Simulation summary

Crystal	Space group	System	Theory	Remark	top zone-centre optical mode [cm-1]	observed
monoclinic SrNa2SiS3Se	Cm, No. 8	-	HSE06	without LO-TO splitting	525	-
cubic intermetallic WPt3	Pm-3m, No. 221	-	r2SCAN	without LO-TO splitting	158	-
PtAlSn	F-43m	-	r2SCAN	without LO-TO splitting	221	-
trigonal LaSc2LuO6 (lanthanum scandium lutetium oxide)	P3m1, No. 156	at the lattice parameters of LaY2LuO6	r2SCAN	without LO-TO splitting	663	-
monoclinic Sn2ZrTiS4Se4	C2/m, No. 12	-	r2SCAN+D3(BJ)	without LO-TO splitting	327	-
trigonal W2Ta2S7Se	P3m1, No. 156	-	r2SCAN+D3(BJ)	without LO-TO splitting	422	-
orthorhombic RbO2Cl	Cmcm, No. 63	+1.8% shear, axes [001] and [100]	PBEsol	without LO-TO splitting	804	-
cubic AuPdSb (gold palladium antimonide)	F-43m, No. 216	-	HSE06	without LO-TO splitting	156	-
rhombohedral Hg6ZnS2Se5	R3m, No. 160	-	r2SCAN	without LO-TO splitting	259	-
rhombohedral In3Ga2Al2P7 (indium gallium aluminum phosphide)	R3m, No. 160	-	PET-OMat-S+D3(BJ) (machine-learned potential)	without LO-TO splitting	454	-
tetragonal Ba2P (barium phosphide)	I41/amd, No. 141	-	PBEsol	without LO-TO splitting	199	-
1T-PdSe2	-	+1.5% shear, axes [0001] and [1-100]	HSE06	without LO-TO splitting	248	unstrained PdSe2 (orthorhombic puckered pentagonal layered, Pbca): highest zone-centre phonon = 271.5 cm⁻¹ (300 K, Raman)
orthorhombic intermetallic Nb5Mo	Cmmm, No. 65	-2.4% axial strain in the [010] direction	r2SCAN	without LO-TO splitting	233	-
rhombohedral AuCuF6 (gold copper fluoride)	R-3, No. 148	+3% shear, axes [0001] and [11-20]	PET-MAD-S 1.6 (machine-learned potential)	without LO-TO splitting	554	-
hexagonal intermetallic YPt2Al3	P6/mmm, No. 191	-	r2SCAN	without LO-TO splitting	467	-
Sn5S2Se2Te	R3m	-	r2SCAN	without LO-TO splitting	217	-